compound & method & V/N [Å^3/atom] & experimental value \\
\hline
A15 W & GFN1-xTB (tight binding) & 17.7 & volume 16.42 Å³/atom (diffraction) \\